We ran PBEsol on a two-dimensional (2D) nanosheet of O3I and found that its EA is 6.2 eV. When BiRuTi2O6 [R3] (5 GPa) is calculated with RPBE, the density of states within about 0.2 eV of the Fermi energy is 0.304 states/eV per atom. When ordered Ba0.5Sr0.5TiO3 [P4mm] is calculated with PBE (remark: without LO-TO splitting), the maximum zone-center phonon frequency (no LO-TO splitting) is 721 cm-1. When rutile HfO2 [P42/mnm] is calculated with MACE-MPA-0 (machine-learned potential) (remark: without LO-TO splitting), the maximum zone-center phonon frequency (no LO-TO splitting) is 749 cm-1. In experiments on HfO2 (P21/c), the highest zone-centre phonon is 773 cm⁻¹ (Raman scattering). When Bi2ScAlO6 [P4/mmm] is calculated with PBE, the effective mass of electrons is 0.17 mₑ. When ordered YSc0.5In1.5N3 [C2] is calculated with r2SCAN (remark: doubtful), the directionally averaged hole effective mass (harmonic mean) is 0.755 mₑ. We ran PBE on AgBiPCl [Pmn21] (under uniaxial strain of +0.75% in the [100] direction) and found that its calculated minimum direct band gap is 0.711 eV. When Ge2Si [C2/m] is calculated with PBEsol, the shortest bond length from Si to its first coordination sphere is 2.356 angstrom and the maximum first-shell Si–neighbour separation r_max is 2.415 angstrom.